Calculated properties

DFT-LDA gives Mn2SrF6 (P-31m, trigonal) a largest local magnetic moment (spin contribution) of 4.421 Bohr magnetons, a magnetocrystalline anisotropy per atom (positive favours an easy axis over an easy plane) of 0.001 meV atom⁻¹, a K_u of 0.007 MJ/m³ and a m_L (most magnetic element) of 0.004 Bohr magnetons.
HSE06 hybrid DFT gives zirconium silicon selenide (P4/nmm, tetragonal) a computed band gap of 0.00 eV.
SevenNet-0 (machine-learned potential) gives GaAgSO (C2, monoclinic) (remark: doubtful: a label or description may not fit the structure that was computed) a cell volume per atom of 17.7 Å^3/atom.
r2SCAN+rVV10 predicts that Co3Ag4Cu5 (P3m1) has a total magnetic moment per atom of 0.46 μB per atom.
r2SCAN+SOC gives titanium monophosphide (I41md, tetragonal) a total magnetic moment per atom of 0.36 μB per atom.
EAM (force field) predicts that Al5Co4Pt (P4/m, tetragonal) (remark: doubtful: it relaxed to a cell whose proportions differ from the given one's by over 8%) has a minimum optical phonon frequency ω_min at the Γ point (imaginary modes negative) of -48.55 cm⁻¹.
PET-OMat-S (machine-learned potential) gives Bi2Hf6As (P-62m, hexagonal) (remark: without LO-TO splitting) a maximum zone-center phonon frequency (no LO-TO splitting) of 260 cm⁻¹.
rev-vdW-DF2 gives GaIn2Se2S (P3m1, trigonal) (at 1.5 gigapascals) a hole conductivity effective mass (directional harmonic mean) of 0.117 m_0.
HSE06 hybrid DFT gives Al2In3Sb3As2 (Cm, monoclinic) (at 0.5 gigapascals) a computed direct band gap of 0.861 eV.
DFT-LDA gives tantalum monocarbide (P63/mmc, hexagonal) (initial structure: NiAs type) a formation energy per atom of -0.30 eV/atom. Measurements on TaC (Fm-3m) find a formation enthalpy of -144.1 kJ/mol, or -0.7467 eV/atom (compiled thermochemical value).
GW (G0W0@r2SCAN) gives ZrTeSe4 (C2/m, monoclinic) a computed band gap of 1.03 eV.
DFT (PBEsol) gives Al4CuNi4Ir (Cm, monoclinic) ((100) plane strained biaxially by -1.5%) a cell volume per atom of 11.8 Å^3/atom.
revTPSS gives Al9NiRu2Mo4 (P4mm, tetragonal) (remark: doubtful: it includes the strain energy of another functional's geometry) a formation energy per atom of -0.20 eV/atom.
DFT-LDA gives β-Cu2BaS2 (+1.5% strain applied along the [110] axis) a computed band gap of 0.41 eV. When unstrained Cu2BaS2 (α, Pnma) is measured, the band gap is 2.3 eV.
PBEsol+D3(BJ) gives C5H9NO3S (P1, triclinic) (at 3 gigapascals) a computed direct band gap of 4.003 eV.
DFT (PBEsol) predicts that In3BP2Sb2 (Pm, monoclinic) has a N(E) within ~0.2 eV of E_F of 0.401 states/eV per atom.
r2SCAN meta-GGA predicts that Pt3CoNb4Ge4 (Pm, monoclinic) has a N(E) within ~0.4 eV of E_F of 0.571 states/eV per atom.
MACE-MPA-0 (machine-learned potential) gives CuScSr2O6 (Fm-3m, cubic) a cell volume per atom of 12.4 Å^3/atom.
HSE06 hybrid DFT gives Cd4Sn3S7 (Imm2) (remark: doubtful: it includes the strain energy of another functional's geometry) a formation energy per atom of -0.50 eV/atom.
DFT (PBEsol) predicts that Pb2Sn4ZnCdTe8 (Fmmm) has a cell volume per atom of 30.0 Å^3/atom.
r2SCAN meta-GGA predicts that Mo3Ni2O8 (P63mc, hexagonal) ((0001) plane strained biaxially by +1%) (remark: doubtful: this method may have relaxed the cell to another structure than the given one) has a total magnetic moment per atom of 0.31 μB per atom.
PET-MAD-S 1.6+D3(BJ) (machine-learned potential) gives ZrTeFI (P1, triclinic) a bulk modulus B of 36 GPa.
SevenNet-l3i5 (machine-learned potential) predicts that TiCaCl6 (R-3, rhombohedral) has a cell volume per atom of 26.5 Å^3/atom.
LMBJ gives WSr3S6 (C2/m, monoclinic) a CBM effective mass of 0.72 m_0.